Computed values

At the r²SCAN+U level, Li5Co2MnO8 in P-1, no. 2 shows a largest atomic moment of 2.50 μB and a magnetisation of 0.00 T. At the r²SCAN+U level, Cr2Nb4O13 in C2/m, no. 12 (remark: the magnetic order is undecided) shows a net magnetic moment of 0.32 μB/atom. According to DD-r²SCANH with spin-orbit coupling, Cs2Mg(TeO3)2 in R-3m has an excess of the least direct gap over the band gap by DD-r2SCANH of 0.05 eV. According to r²SCAN+rVV10, Cu2ZnI4 in I-4, no. 82 has a formation energy of -0.39 eV/atom. At the r²SCAN+U level, Ca2Ni3Mn2O12 in C2/m, no. 12 (element: Li) shows a mean voltage of filling it with Li of 3.93 V and a capacity on filling it with Li of 47 mAh/g. According to r²SCAN+rVV10, selenious anhydride in P1, no. 1 has a bulk modulus of 20 GPa. According to r²SCAN+U, iron metagermanate in Cc, no. 9 has a density of 5.98 g/cm³ and an energy above competing phases of 114 meV/atom. According to r²SCAN, Na2CaCu3O6 in C2/m, no. 12 has a formation energy of -1.42 eV/atom. At the a learned potential, on a structure that the potential relaxed and DFT didn't level, CaBe2B2O6 in P1, no. 1 shows a formation energy by a learned potential, on a structure that it relaxed and DFT didn't of -3.003 eV per atom and an energy above rivals by a learned potential, on a structure that it relaxed and DFT didn't of 95 meV per atom. At the HSEsol level, stannite-type Cu2HgSiTe4 shows a theoretical band gap of 0.87 eV. According to r²SCANh, LuSBr in R-3m has a formation energy of -2.17 eV/atom. At the PBE level, Mn5Si3 in P63/mcm, no. 193 shows a largest atomic moment of 2.65 μB, a magnetisation of 0.00 T, a size of the spin polarisation at Fermi level of 0.0 % and a lead of parallel spins over the best other order of -7 meV per magnetic atom. When Mn5Si3 (P63/mcm) is measured, the ordered moment is 2.3 μB (for Mn, the largest of the sites' moments). At the r²SCAN level, Sc2Ru3Os in P63/mmc, no. 194 shows a formation energy of -0.41 eV/atom. At the r²SCAN+rVV10 level, K2Mo4O13 in P-1 shows a density of 4.06 g/cm³, an energy above competing phases of 19 meV/atom and a cohesive energy of 5.51 eV/atom. According to PBE, KCaPS4 in P21/m has a volume of 26.0 Å³/atom. At the r²SCAN+rVV10 level, LiMnP in P4/nmm shows a volume of 15.6 Å³/atom.